Crystal; Symmetry; Case; Functional; Remark; Result; experimental value
L12 Cu₃Ag; -; -; DFT-PBEsol; -; mean atomic volume 12.8 Å3/atom; -
CdGeTeO₆; P312, trigonal; -; DFT (LDA); -; mean atomic volume 11.5 Å3/atom; -
CoPtNi6Si8; Pm; -; DFT-PBEsol; -; calculated bandgap energy 0.00 eV; -
ZrTiSe₂Te₂; P3m1, trigonal; pressure: 1.5 GPa; DFT-HSE06; -; calculated bandgap energy 0.00 eV; -
GeC; P3m1, trigonal; pressure: 5 GPa; HSE06@PBE; -; calculated direct band gap 4.309 eV; -
Mg₂HgSSe₂; Cmc2₁, orthorhombic; -; DFT-r2SCAN; -; Debye temperature from elastic constants 214.6 K; -
ScIn2GaN4; Cmmm; -; DFT-r2SCAN; -; me* 0.16 m_0; -
Zr₄HfAlN₆; C2/m, monoclinic; (001) biaxial strain, ε = +1%; HISS; -; electronic density of states near the Fermi level (within about 0.4 eV) 0.194 states/eV per atom; -
Fe₅Ru₄Si₃; Imm2, orthorhombic; -; DFT-HSE06; -; heat of formation -0.49 eV atom⁻¹; -
In₂ScPd₃; P4/mmm, tetragonal; -; LDA (VWN); -; electronic density of states near the Fermi level (within about 0.2 eV) 0.459 states/eV per atom; -
PtCu₂; P3̄m1, trigonal; -; RPA@PBEsol; doubtful: it includes the strain energy of another functional's geometry; heat of formation -0.08 eV atom⁻¹; -
Sn3Si2; R-3m; +1% biaxial strain in the (0001) plane; GFN1-xTB (tight binding); -; mean atomic volume 29.0 Å3/atom; -
RhAg3Cu4; P2/m; +1.6% biaxial strain in the (001) plane; DFT-r2SCAN; -; "electronic density of states near the Fermi level (within about 0.2 eV) 0.473 states/eV per atom; E_strain 5.457 meV atom⁻¹; average in-plane stress (tensile positive) 3.634 GPa"; -
ZrPd₂NiSi₄; Pm, monoclinic; (100) biaxial strain, ε = +1.5%; DFT-PBEsol; -; "electronic density of states near the Fermi level (within about 0.2 eV) 0.378 states/eV per atom; E_strain 3.664 meV atom⁻¹; average in-plane stress (tensile positive) 2.787 GPa"; -
YO₂; Fm3̄m, cubic; -; DFT (LDA); doubtful: it includes the strain energy of another functional's geometry; total-energy difference E − E_C2/m 314.2 meV atom⁻¹; -
SrMoS₃; Pm3̄m, cubic; -; DFT-HSE06; -; B0 99 GPa; -
ilmenite-type ZnSnO₃; R3̄, rhombohedral; uniaxial strain ε = -0.5% along [0001]; DFT-r2SCAN; -; calculated direct band gap 2.234 eV; unstrained ZnSnO3 (R-3): optical gap = 3.7 eV (at an unstated temperature, by optical absorption)
NdAs₂O₄Cl; P4/mmm, tetragonal; -; BEEF-vdW; -; "spin polarization near the Fermi level 97.08 %; maximum site-projected spin moment 2.842 Bohr magnetons"; -
LaIrSn₂; Cmcm, orthorhombic; -; optB86b-vdW; doubtful: it includes the strain energy of another functional's geometry; heat of formation -0.70 eV atom⁻¹; -
CaLa₂IrO₆; R3̄, rhombohedral; -; DFT-PBEsol; -; "C13 78.07 GPa; C33 159.8 GPa; C44 38.54 GPa; maximum site-projected spin moment 0.508 Bohr magnetons; ν (Hill average) 0.341; polycrystalline longitudinal sound velocity 4.921 km s⁻¹"; -
RbAs₄N₃O₆; P6/mmm, hexagonal; -; r2SCAN+D3(BJ); -; "strong optical absorption onset E_onset at 10 μm⁻¹ 4.222 eV; reflectivity at 589 nm 11.21 %; refractive index at 589 nm 2.007; extinction coefficient κ (λ = 589 nm) 0.000; refractive index at 193 nm 2.145; extinction coefficient κ (λ = 193 nm) 0.774"; -
Sr₃MgFe₂O₉; P3̄m1, trigonal; -; SOGGA11; -; calculated bandgap energy 0.51 eV; -
chalcopyrite CuBSe₂; -; (100) biaxial strain, ε = +1%; DFT-HSE06; -; "calculated direct band gap 2.487 eV; 50th-percentile optical transition energy 6.268 eV; E_strain 2.012 meV atom⁻¹; average in-plane stress (tensile positive) 1.479 GPa"; -
KAgPtF₆; P312, trigonal; (0001) biaxial strain, ε = -2%; DFT-r2SCAN; -; "unit cell dimension a 5.889 Å; lattice constant c 5.235 Å; calculated density 4.816 g/cm3; mean NN distance 2.083 Å; smallest first-neighbour distance of potassium 2.644 Å; distance from K to its farthest first-shell neighbor 2.644 Å"; -
C14H8N2Se3; Pca21; at 8 GPa; r2SCAN+D4; -; calculated bandgap energy 1.24 eV; -
Co₂Cu₅; R3̄m, rhombohedral; -; DFT (LDA); -; magnetization M 0.44 μB/atom; -
CoFe; Pmma, orthorhombic; -; DFT-PBEsol; not the ground state; magnetization M 0.47 μB/atom; CoFe (Pm-3m): saturation moment per atom = 2.42 μB (ordered alloy)
epsilon-Fe₃Ge; -; moments aligned in the same direction; DFT (LDA); -; "electronic density of states near the Fermi level (within about 0.4 eV) 0.961 states/eV per atom; spin polarization near the Fermi level -27.29 %; maximum site-projected spin moment 2.021 Bohr magnetons"; Fe3Ge (hexagonal kagome, Mn3Sn type, P63/mmc): ordered moment = 2 μB (for Fe)
Cu₃Mo₁₃; Amm2, orthorhombic; -; optB88-vdW; -; calculated bandgap energy 0.00 eV; -
TiTe₃; P4/mmm, tetragonal; (110) plane strained biaxially by +2%, remaining dimensions unchanged; DFT-HSE06; -; calculated bandgap energy 0.00 eV; -
Ta₂Mo₂CN₃; P3m1, trigonal; -; PET-MAD-S 1.6 (machine-learned potential); -; mean atomic volume 10.6 Å3/atom; -
Ti₂IrGa₃; R3̄m, rhombohedral; -; PET-OMat-S (machine-learned potential); -; B0 148 GPa; -